{"compound": "tetragonal Co2Ni4B", "space_group": "P4/nbm, No. 125", "method": "r2SCAN", "theoretical density [g cm⁻³]": 8.79, "E_compound − E_competing phases [meV per atom]": 38, "E_coh [eV/atom]": 5.00, "density of states at the Fermi level [per eV per atom]": 0.60}
{"compound": "CrHf3N5", "space_group": "P-6m2", "method": "r2SCAN", "maximum atomic magnetic moment μ_max [μ_B]": 2.12, "magnetisation μ0M [T]": 0.00, "energetic preference for ferromagnetism over the lowest-lying alternative ordering [meV per magnetic atom]": -58}
{"compound": "monoclinic NiScAlS4", "space_group": "P2/c, No. 13", "method": "r2SCAN+rVV10", "V/N [Å3/atom]": 17.7}
{"compound": "rhombohedral Cr2GeC", "space_group": "R-3m, No. 166", "method": "r2SCAN", "theoretical density [g cm⁻³]": 6.48, "E_compound − E_competing phases [meV per atom]": 27, "E_coh [eV/atom]": 4.63, "density of states at the Fermi level [per eV per atom]": 0.57, "experiment": "Cr2GeC (P63/mmc): density = 6.88 g/cm³ (theoretical density from lattice parameters)"}
{"compound": "CaCl2", "space_group": "Pbca", "method": "r2SCAN", "ΔHf [eV/atom]": -2.73, "experiment": "CaCl2 (Pnnm): formation enthalpy = -795.7 kJ/mol, or -2.749 eV/atom (298 K, experimental value from the JANAF tables)"}
{"compound": "Bi4MnFe3O12", "space_group": "Cc", "method": "r2SCAN", "maximum atomic magnetic moment μ_max [μ_B]": 3.76, "magnetisation μ0M [T]": 0.00, "energetic preference for ferromagnetism over the lowest-lying alternative ordering [meV per magnetic atom]": -199}
{"compound": "trigonal LiScGaZr2N5", "space_group": "P3m1, No. 156", "method": "r2SCAN", "theoretical density [g cm⁻³]": 5.17, "E_coh [eV/atom]": 5.89}
{"compound": "KNa3(O2)4", "space_group": "C2/m", "method": "r2SCANh", "maximum atomic magnetic moment μ_max [μ_B]": 0.31, "magnetisation μ0M [T]": 0.00}
{"compound": "K2BaTe2", "space_group": "Cmc21", "method": "r2SCAN+rVV10", "theoretical density [g cm⁻³]": 3.98, "E_compound − E_competing phases [meV per atom]": 38, "E_coh [eV/atom]": 3.35}
{"compound": "tetragonal V3Cu2", "space_group": "I4/mmm, No. 139", "method": "r2SCAN", "V/N [Å3/atom]": 12.8}
{"compound": "cubic SiO2", "space_group": "I-43m, No. 217", "method": "HSE06", "theoretical E_gap [eV]": 7.56, "experiment": "SiO2 (amorphous, fused silica): band gap = 9.0 eV (298 K)"}
{"compound": "hexagonal Fe2MoO6", "space_group": "P63/m, No. 176", "method": "r2SCAN+U", "V/N [Å3/atom]": 13.6}
{"compound": "monoclinic Na2Sn2Se3", "space_group": "Cc, No. 9", "method": "HSE06", "theoretical E_gap [eV]": 1.93}
{"compound": "B2 RuAl", "method": "r2SCAN", "net magnetization [Bohr magnetons per atom]": 0.00}
{"compound": "ZnGa2SiO6", "space_group": "P21/c", "method": "r2SCAN", "ΔHf [eV/atom]": -2.23}
{"compound": "orthorhombic Y2MnNi2Ge5", "space_group": "Ibam, No. 72", "method": "r2SCAN", "shear modulus [GPa]": 52, "Young modulus [GPa]": 132}
{"compound": "Bi2InO2S2Cl", "space_group": "I4mm", "method": "r2SCAN+rVV10", "theoretical density [g cm⁻³]": 7.17, "E_compound − E_competing phases [meV per atom]": 67, "E_coh [eV/atom]": 3.73}
{"compound": "monoclinic Y6CrGe", "space_group": "Pm, No. 6", "method": "r2SCAN", "net magnetization [Bohr magnetons per atom]": 0.23}
{"compound": "Ga2C", "space_group": "I-4m2", "method": "r2SCAN", "theoretical density [g cm⁻³]": 4.86, "E_compound − E_competing phases [meV per atom]": 508, "E_coh [eV/atom]": 3.92, "density of states at the Fermi level [per eV per atom]": 0.17}
{"compound": "orthorhombic HfTi10MnB24", "space_group": "Cmmm, No. 65", "method": "r2SCAN", "remark": "the magnetic order is undecided", "net magnetization [Bohr magnetons per atom]": 0.10}
{"compound": "cubic LiAt", "space_group": "Fm-3m, No. 225", "method": "HSE06", "theoretical smallest direct band-gap energy Eg,dir [eV]": 3.61, "theoretical band gap in the presence of spin-orbit coupling [eV]": 2.60}
{"compound": "hexagonal Be19SiO2N10", "space_group": "P63/mmc, No. 194", "system": "element: Be, temperature: 1200, vacancies: 2", "method": "PET-MAD, by classical dynamics", "log₁₀ Dtr of Be (or upper bound) at 1200 K for a vacancy fraction of 2% on its sublattice (universal-potential MD) [cm²/s]": -6.92, "Arrhenius activation energy of beryllium diffusivity with 2% of beryllium sites unoccupied from MD simulations using a foundation potential [eV]": 0.94}
{"compound": "rhombohedral LiZnIn3Bi4", "space_group": "R3m, No. 160", "system": "(01-12) face", "method": "r2SCAN+rVV10", "surface energy per unit area [J m⁻²]": 0.48}
{"compound": "orthorhombic NbO2I", "space_group": "Pnma, No. 62", "method": "r2SCAN+D4", "theoretical smallest direct band-gap energy Eg,dir [eV]": 1.34}